{"compound": "BaSr3SiGe3", "space_group": "Pmm2", "method": "PBEsol", "mean density of states in a window of roughly ±0.2 eV centred on EF [states/eV per atom]": 0.349}
{"compound": "Mn3FeNi2", "space_group": "P4/mmm", "system": "+3% biaxial strain in the (110) plane, other dimensions held", "method": "SevenNet-l3i5 (machine-learned potential)", "remark": "doubtful: it relaxed to a cell whose proportions differ from the given one's by over 8%", "energy difference ΔE with respect to the unstrained lattice [meV/atom]": 33.08, "mean in-plane stress σ∥ (positive = tensile) [GPa]": 12.37}
{"compound": "Ag₂Au", "space_group": "C2/m, no. 12", "method": "PBEsol", "mean density of states in a window of roughly ±0.2 eV centred on EF [states/eV per atom]": 0.263}
{"compound": "ordered Cd₀.₇₅Zn₀.₂₅Se₀.₂₅Te₀.₇₅", "space_group": "R3m, no. 160", "method": "vdW-DF2", "average volume per atom [A^3/atom]": 35.8}
{"compound": "WTa₂N₃", "space_group": "Amm2, no. 38", "method": "optB86b-vdW", "theoretical E_gap [eV]": 0.00}
{"compound": "Pb₂SiO₄", "space_group": "I4/mmm, no. 139", "method": "PBEsol", "remark": "without LO-TO splitting", "top zone-centre optical mode [cm⁻¹]": 653}
{"compound": "Sr₂OI₂", "space_group": "Ibam, no. 72", "method": "PET-OMat-S+D3(BJ) (machine-learned potential)", "average volume per atom [A^3/atom]": 31.2, "observed": "volume 31.09 Å³/atom (173 K, diffraction)"}
{"compound": "ordered Sr₂BO₃Br₀.₅Cl₀.₅", "space_group": "P3m1, no. 156", "method": "DD-r2SCANH", "theoretical E_gap [eV]": 6.41}